formula	symmetry	system	theory	remark	result	measured
HfTi3O8	C2/m	-	B3LYP	-	calculated minimum vertical band gap 3.713 eV	-
cubic BaSnO3	Pm-3m	-	GW (G0W0@PBE)	-	calculated minimum vertical band gap 2.778 eV	smallest direct gap 3.57 eV (cubic perovskite, single crystal, 300 K, STEM-EELS)
gamma-triphosphorus pentanitride	Imm2	-	LDA	-	a 2.610 Å; lattice parameter b 12.80 Å; cell parameter along the c axis 4.357 Å; mass density 3.717 g/cm³; mean nearest-neighbour distance 1.659 Å	a = 2.613 Å (powder XRD, on the paper's own axes), density 3.65 g/cm³ (γ)
Sn3Ge5	P3m1	-	PBE	-	mean atomic volume 28 A^3/atom	-
GaAlN2	P3m1	P3m1 chemical order, 12% hetero-pairs	PBE	-	energy relative to the P3m1 ordering with 25% unlike pairs -0.750 meV atom⁻¹	-
Sn3GeO8	Pmmm	-	PBEsol	-	harmonic mean of the directional hole effective masses 1.515 m_e	-
GeSi7	R3m	-4.5% (0001) biaxial strain	LDA	-	a 3.672 Å; cell parameter along the c axis 38.52 Å; mass density 2.981 g/cm³; mean nearest-neighbour distance 2.291 Å; shortest bond length from Ge to its first coordination sphere 2.307 Å; longest Ge–X distance (X = first-shell neighbor) 2.368 Å	-
molybdenum ditelluride	-	two-dimensional structure, uniaxial strain of +1.2% parallel to the shortest primitive vector	PBEsol	-	strain-induced change in total energy 1.193 meV atom⁻¹; uniaxial stress (tension positive) 0.995 N/m	-
rock-salt rubidium chloride	Fm-3m	constrained to the KCl lattice	HSE06@PBE	-	calculated minimum vertical band gap 6.587 eV	unstrained RbCl (NaCl type, Fm-3m): band gap 8.2 eV
Cd6HgSeTe6	Cm	-	r²SCAN	-	harmonic mean of the directional hole effective masses 0.174 m_e	-
MnPtNi2	Pmmm	+1% uniaxial strain along [001]	PBE	-	mean atomic volume 13 A^3/atom	-
tantalum disulfide	-	two-dimensional structure	PBE	-	density of states within about 0.2 eV of the Fermi energy 0.522 states/eV per atom	-
sodium ferrite	R-3m	ferromagnetic (11-20) planes stacked antiferromagnetically	LDA	-	mass density 5.131 g/cm³; mean nearest-neighbour distance 2.002 Å	NaFeO2 (phase not stated): density 4.05 g/cm³
graphite (carbon)	P63/mmc	biaxially strained by +3% in the (0001) plane, cell otherwise fixed	LDA	without LO-TO splitting	top zone-centre optical mode 1414 cm-1	unstrained C (graphite, P63/mmc): highest zone-centre phonon 1588 cm⁻¹ (E2u intralayer mode, IR active, infrared reflectance)
gallium(II) sulfide	-	two-dimensional structure, +1% in-plane uniaxial strain perpendicular to the shortest lattice vector, other dimensions fixed	HSE06@PBE	-	valence band maximum below the vacuum level 6.8 eV	-
aluminum tantalate	Cmmm	+2% (100) biaxial strain	HSE06@PBE	-	calculated minimum vertical band gap 3.865 eV	-
cadmium chloride	R-3m	-	PBE+D3(BJ)	-	mean atomic volume 25 A^3/atom	volume 24.94 Å³/atom (diffraction)
Zr3HfO8	Pmm2	-0.75% uniaxial strain along [100]	PBEsol	-	strain-induced change in total energy 0.508 meV atom⁻¹; σ_uniaxial (tensile > 0) -1.816 GPa	-
Cd2HgSeTe2	P3m1	-	PET-MAD-S 1.6 (machine-learned potential)	-	mean atomic volume 33 A^3/atom	-
Mg3Pb2SiCl18	-	two-dimensional structure	PBEsol	-	EA 6.2 eV	-
WMo3Se3Te5	P3m1	-	PBE	doubtful: it includes the strain energy of another functional's geometry	ΔE_f -0.4 eV atom⁻¹	-
In3GaSe3S	P3m1	+0.8% (0001) biaxial strain	PBE+D3(BJ)	-	strain-induced change in total energy 0.827 meV atom⁻¹; half-trace of the in-plane stress tensor (compression negative) 0.649 GPa	-
Mg2AsTe2	P63/mmc	at 6 GPa	PET-MAD-S 1.6 (machine-learned potential)	doubtful: it relaxed to a cell whose proportions differ from the given one's by over 8%	mean atomic volume 23 A^3/atom	-
HgZn3Se2Te2	P3m1	+1.5% (0001) biaxial strain	PBE	-	lattice strain perpendicular to the (0001) planes -0.915 %	-
WTeReSe9	P3m1	-	PBE	-	calculated electronic band gap 0.0 eV	-
Ga5ScN6	P3m1	constrained to the Ga5AlN6 lattice	PBE	-	mean nearest-neighbour distance 1.948 Å; average nearest-neighbor distance at the 4-coordinate Sc site 2.024 Å	-
indium oxide	Pnma	-	PBE	-	energy difference ΔE with respect to the Pbcn phase 176.1 meV atom⁻¹	-
GaTeCl	-	two-dimensional structure	r2SCAN+rVV10	-	EA 4.1 eV	-
BiNb2SbS4	P-3m1	-	PBE	-	density of states within about 0.2 eV of the Fermi energy 0.244 states/eV per atom	-
Zn4S3Se	P3m1	-	SevenNet-l3i5 (machine-learned potential)	-	mean atomic volume 21 A^3/atom	-
InAlPSb	R3m	constrained to the InAlAsSb lattice	LDA	without LO-TO splitting	top zone-centre optical mode 392 cm-1	-
Ag2In2GeS6	Cc	-	PBEsol	-	shortest bond length from Ge to its first coordination sphere 2.204 Å; longest Ge–X distance (X = first-shell neighbor) 2.220 Å	-